First-principles data

Pd2InGa (P4/mmm) was studied in LDA, where its calculated band gap Eg equals 0.00 eV.
Within PBEsol, O4 Pb3 (Pbam, #55) ((100) plane strained biaxially by +1.5%) (remark: without LO-TO splitting) is found to have a maximum zone-center phonon frequency (no LO-TO splitting) of 484 1/cm. Measurements on unstrained O4 Pb3 (minium, P42/mbc) find a highest zone-centre phonon of 548 cm⁻¹ (powder, 295 K, micro-Raman).
Within PBEsol+D3(BJ), Cu1 Sr1 (R-3m, #166) is found to have an atomic volume of 28.1 Å³/atom.
Within HSE06, Hf1 Si6 Ta1 Zr1 (P2, #3) is found to have an atomic volume of 15.5 Å³/atom.
Within r2SCAN+D3(BJ), Bi1 Br1 Se1 (P21/m, #11) (in the BiTeBr lattice) is found to have a softest optical mode frequency at q = 0 (negative if unstable) of 30.39 1/cm.
Within PBEsol, Ge5SiN8 (R-3m) is found to have a polycrystalline shear wave velocity of 5.378 km/s and a Debye temperature from elastic wave velocities of 830.5 K.
hexagonal OsB was studied in LDA, where its density of states within about 0.2 eV of the Fermi energy equals 0.269 states/eV per atom and its ⟨vF⟩ equals 7.446 10⁵ m/s.
4H-SnS2 (shear strain of +5.4% between the [0001] and [1-100] directions) was studied in r2SCAN+D3(BJ), where its strain energy equals 1.817 meV/atom and its τ equals 0.414 GPa.
Au1 Pt1 Ru1 V1 (Pmmm, #47) ((100) plane strained biaxially by +3%) was studied in PBEsol, where its magnetic moment equals 0.10 μB/atom.
Al3 Ni1 Pt1 Zn1 Zr3 (P-6, #174) was studied in PBEsol, where its ΔHf equals -0.74 eV/atom.
Within r2SCAN, Bi1 La1 Na2 S4 (P2/m, #10) is found to have an average distance from the Na site to its 6 nearest neighbors of 2.960 Å.
Ba1 I1 Se1 (Immm, #71) (in the BaTeI lattice) was studied in rVV10, where its calculated minimum direct energy gap equals 1.741 eV.
Al1 Ba1 Pd1 Sr1 (R3m, #160) was studied in HSEsol, where its density of states within about 0.2 eV of the Fermi energy equals 0.800 states/eV per atom and its ⟨vF⟩ equals 3.997 10⁵ m/s.
Li1 S2 Y1 (R-3m, #166) was studied in LDA, where its calculated minimum direct energy gap equals 2.683 eV.
Al3 Ca3 Ir1 Si2 (P-62m, #189) was studied in WC (remark: doubtful: it includes the strain energy of another functional's geometry), where its ΔHf equals -0.58 eV/atom.
Cd5 S1 Se1 Te3 (P1, #1) was studied in PET-OMAD-S (machine-learned potential), where its bulk modulus B0 equals 45 GPa.
Within PBEsol, Ga2 Ni1 Rh3 (Cmmm, #65) is found to have an atomic volume of 13.0 Å³/atom.
Within ωB97X, Hg4 Mg2 S3 Se3 (P1, #1) (remark: doubtful: it includes the strain energy of another functional's geometry) is found to have an energy relative to the composition-weighted average of MgHg2S3 and MgHg2Se3 in their Cmc21 forms of -5.682 meV/atom.
Cu1 In2 O4 (I4/mmm, #139) was studied in PBEsol, where its ΔHf equals -0.91 eV/atom.
Ga1 La1 Rh1 (Amm2, #38) was studied in HISS, where its density of states within about 0.4 eV of the Fermi energy equals 0.540 states/eV per atom.
Bi1 Ir1 Ti6 (Pm-3, #200) ((001) plane strained biaxially by +1.5%) was studied in r2SCAN, where its mass density equals 8.295 g/cc, its ⟨dNN⟩ equals 2.529 Å, its shortest Ti–neighbor distance in the first coordination shell equals 2.377 Å, its longest Ti–neighbour distance in the first coordination sphere equals 2.454 Å and its ε⊥ (normal to the (001) plane) equals -1.147 %.
Within TASK, Mg2 Ra1 S2 Se1 (Immm, #71) is found to have an average electron effective mass of 0.43 m₀.
Within optPBE-vdW, As1 Ga1 H1 Rb1 (P3m1, #156) (remark: doubtful) is found to have a hole conductivity effective mass (directional harmonic mean) of 0.125 m₀.
Within HSE06, ordered Cd0.25Zn0.75S (Amm2, #38) is found to have a calculated band gap Eg of 2.99 eV. Experiment gives Cd0.25Zn0.75S (alloy, P63mc) a band gap of 3.2 eV (film, optical absorption).